Relaxed structures from a DFT study of GaSb (F-43m) with C on 3.12% of the Ga sites (5.5×10²⁰ cm⁻³); periodic array of neutral dopants, at the undoped r2SCAN+rVV10 lattice

They can include metastable forms, forms that only their symmetry keeps from distorting, and reference structures, such as a clean host or a free molecule. Many lattices were held, and may come from another functional.

A doped cell (1 C, 31 Ga and 32 Sb atoms), relaxed in r2SCAN on the undoped crystal's lattice:
64
Lattice="12.2093 0 0 0 12.2093 0 0 0 12.2093" pbc="T T T"
C 0 0 0
Ga 6.105 0 0
Ga 9.217 2.993 0.011
Ga 0 6.105 0
Ga 6.105 6.105 0
Ga 2.993 9.217 0.011
Sb 1.352 1.352 1.352
Sb 10.857 10.857 1.352
Sb 7.627 1.529 1.529
Sb 4.548 4.548 1.517
Sb 10.681 4.583 1.529
Sb 1.529 7.627 1.529
Sb 7.661 7.661 1.517
Sb 4.583 10.681 1.529
Ga 9.217 0.011 2.993
Ga 12.199 2.993 2.993
Ga 0.011 9.217 2.993
Ga 2.993 12.199 2.993
Ga 6.094 3.054 3.054
Ga 3.054 6.094 3.054
Ga 9.155 6.115 3.054
Ga 6.115 9.155 3.054
Sb 4.548 1.517 4.548
Sb 1.517 4.548 4.548
Sb 10.693 7.661 4.548
Sb 7.661 10.693 4.548
Sb 10.681 1.529 4.583
Sb 7.631 4.579 4.579
Sb 4.579 7.631 4.579
Sb 1.529 10.681 4.583
Ga 0 0 6.105
Ga 6.105 0 6.105
Ga 3.054 3.054 6.094
Ga 9.155 3.054 6.115
Ga 0 6.105 6.105
Ga 6.105 6.105 6.105
Ga 3.054 9.155 6.115
Ga 9.155 9.155 6.094
Sb 1.529 1.529 7.627
Sb 4.579 4.579 7.631
Sb 7.631 7.631 7.631
Sb 10.681 10.681 7.627
Sb 7.661 1.517 7.661
Sb 10.693 4.548 7.661
Sb 1.517 7.661 7.661
Sb 4.548 10.693 7.661
Ga 2.993 0.011 9.217
Ga 0.011 2.993 9.217
Ga 6.115 3.054 9.155
Ga 3.054 6.115 9.155
Ga 9.155 6.094 9.155
Ga 6.094 9.155 9.155
Ga 12.199 9.217 9.217
Ga 9.217 12.199 9.217
Sb 4.583 1.529 10.681
Sb 7.661 4.548 10.693
Sb 1.529 4.583 10.681
Sb 10.681 7.627 10.681
Sb 4.548 7.661 10.693
Sb 7.627 10.681 10.681
Sb 10.857 1.352 10.857
Sb 1.352 10.857 10.857
Ga 2.993 2.993 12.199
Ga 9.217 9.217 12.199
